Y3GeTe2 in P-3m1, neutral H interstitial, 24-atom cell; HSE06; near-Fermi-level density of states (DOS, window half-width ≈ 0.4 eV): 0.265 states/eV per atom
(100) tristrontium diarsenide surface in Immm, #71, 13.7 Å thick film; PBEsol; γ$_{surf}$: 0.7 J/m^2
(010) ordered Ga$_{0.2}$Al$_{0.8}$P$_{0.8}$As$_{0.2}$ surface in Cm, #8, 7.8 Å thick film; PBEsol; γ$_{surf}$: 0.9 J/m^2
germanium(IV) oxide in Pnma, #62, gallium-for-germanium substitution (GaGe), 1/8 substitution; PBEsol; cell spin magnetic moment: 0.999 μB; largest atomic spin magnetic moment: 0.177 μB
(010) La$_{5}$NiTe$_{2}$ surface in Pbam, #55, 12.5 Å thick film; r2SCAN; γ$_{surf}$: 0.7 J/m^2
TiMoSiC$_{3}$ in P3m1, #156, neutral titanium vacancy (VTi) (site 2 of 2), 48 atoms per supercell; PBEsol; near-Fermi-level density of states (DOS, window half-width ≈ 0.4 eV): 0.239 states/eV per atom
TlMnCl3 in Pnma, (010) surface, 3.8 Å film; PBEsol; ionisation energy: 5.9 eV
(010) Y$_{2}$ScAlO$_{6}$ surface in P2$_{1}$/c, #14, 11.1 Å thick film; r2SCAN; ionisation energy: 6.3 eV
L12 Ni$_{3}$Fe, palladium-for-nickel substitution (PdNi), 1/24 substitution; r2SCAN; energy of substitution: 0.3 eV
hexagonal PtSn, arsenic-for-tin substitution (AsSn), 1/24 substitution; HSE06; near-Fermi-level density of states (DOS, window half-width ≈ 0.4 eV): 0.268 states/eV per atom
In3GaAl2N6 in R3, neutral In vacancy, 24-atom cell; HSE06; mean outward displacement of first-shell atoms from the defect site: 0.058 Å; largest displacement of a host atom: 0.175 Å
(100) TaSiP surface in P4/nmm, #129, 8.5 Å thick film; r2SCAN+SOC; near-Fermi-level density of states (DOS, window half-width ≈ 0.2 eV): 0.390 states/eV per atom
Cs$_{3}$PtH$_{5}$ in P4/mbm, #127, gold-for-platinum substitution (AuPt), 1/4 substitution; HSE06; calculated widest DOS gap near the Fermi level E$_{F}$: 2.311 eV; calculated E$_{LUMO}$ − E$_{HOMO}$: 0.420 eV; cell spin magnetic moment: 1 μB; largest atomic spin magnetic moment: 0.066 μB
Sr$_{3}$Mn$_{2}$NiO$_{9}$ in P$\bar{3}$m1, #164; PBEsol; magnetic moment per atom: 0.4 Bohr magnetons per atom
SrBi$_{2}$HfO$_{6}$ in R3, #146, neutral oxygen self-interstitial (O$_\text{i}$), 30 atoms per supercell; r2SCAN; calculated widest DOS gap near the Fermi level E$_{F}$: 3.083 eV; calculated E$_{LUMO}$ − E$_{HOMO}$: 3.083 eV
Ba$_{2}$SrMgO in P4/mmm, #123, neutral magnesium vacancy (VMg), 30 atoms per supercell, pure elements as reference; MACE-MPA-0 (machine-learned potential); ΔE$_{f}$: 0.5 eV
Y$_{3}$Fe$_{2}$B$_{2}$N$_{3}$ in I4/mmm, #139; PBEsol; unit-cell parameter a: 3.412 Å; unit-cell edge length c: 20.28 Å; mass density: 6.217 g/cm³; mean nearest-neighbor separation: 1.976 Å; shortest interatomic distance: 1.486 Å
BaZn2 in Imma, (110) surface, 10.5 Å film; AM05 (remark: doubtful: it includes the strain energy of another functional's geometry); γ$_{surf}$: 1.0 J/m^2
WRuCoSi$_{3}$ in Pmm2, #25; LDA; near-Fermi-level density of states (DOS, window half-width ≈ 0.4 eV): 0.422 states/eV per atom
La2AuCu4Si3 in C222, Ga substituting for Si (5-fold site), 1 in 9; PBEsol; near-Fermi-level density of states (DOS, window half-width ≈ 0.4 eV): 0.458 states/eV per atom
TaMoS3Te in P2/m, W substituting for Mo, 1 in 4; PET-MAD-S 1.6 (machine-learned potential) (remark: doubtful: it includes the strain energy of another functional's geometry); energy of substitution: 0.3 eV
SrMg$_{5}$Bi$_{4}$ in P$\bar{3}$m1, #164, neutral bismuth vacancy (VBi) (4-fold site), 40 atoms per supercell; r2SCAN; mean outward displacement of first-shell atoms from the defect site: -0.103 Å; largest displacement of a host atom: 0.163 Å
Pd$_{13}$Te$_{3}$ in Fd$\bar{3}$m, #227, selenium-for-tellurium substitution (SeTe) (site 1 of 2), 1/6 substitution; HSE06 (remark: doubtful: it includes the strain energy of another functional's geometry); energy of substitution: 0.7 eV
β-NaFeO2-type magnesium silicon nitride, chlorine-for-nitrogen substitution (ClN) (site 2 of 2), 1/16 substitution; PBEsol; calculated widest DOS gap near the Fermi level E$_{F}$: 2.470 eV; calculated E$_{LUMO}$ − E$_{HOMO}$: 1.057 eV; vs expt.: undoped MgSiN2 (wurtzite-type superstructure, orthorhombic, Pna21): band gap = 5.6 eV (powder, X-ray absorption and emission spectroscopy)
PdNiCu$_{2}$ in R$\bar{3}$m, #166; HSEsol; calculated E$_{g}$: 0.0 eV
ordered BeGeP$_{1.5}$Sb$_{0.5}$ in C2, #5; r2SCAN; G$_{Hill}$: 61.34 GPa; aggregate Young's modulus Y (VRH): 146.8 GPa; polycrystalline Poisson's ratio ν (Hill average): 0.197; isotropic aggregate V$_{P}$: 6.311 km/s; transverse acoustic velocity v$_{T}$ in polycrystalline form: 3.878 km/s; Debye temperature from elastic wave velocities: 475.5 K
ordered PbSe$_{0.125}$S$_{0.125}$Te$_{0.75}$ in P$\bar{1}$, #2; MACE-MPA-0 (machine-learned potential); formation energy from the elements: -0.5 eV per atom
PdNi$_{2}$Zn$_{3}$, (110)-cut slab, ≈8 Å thick, Ni → Pt substitution at the outermost Ni sites; HSE06; vacuum work function: 4.6 eV
RuRhPtAl$_{3}$ in Amm2, #38; HSE06; near-Fermi-level density of states (DOS, window half-width ≈ 0.4 eV): 0.165 states/eV per atom
Ba6In4O10TeSe in I4/mmm; r2SCAN; calculated E$_{g}$: 0.6 eV
ordered YSc$_{0.5}$Ga$_{0.5}$N$_{2}$ in C2/m, #12; r2SCAN+D3(BJ); calculated E$_{g}$: 1.0 eV
ordered Cd$_{0.6}$Hg$_{0.4}$S$_{0.2}$Te$_{0.8}$ in P1, #1; MS1; calculated E$_{LUMO}$ − E$_{HOMO}$: 0.083 eV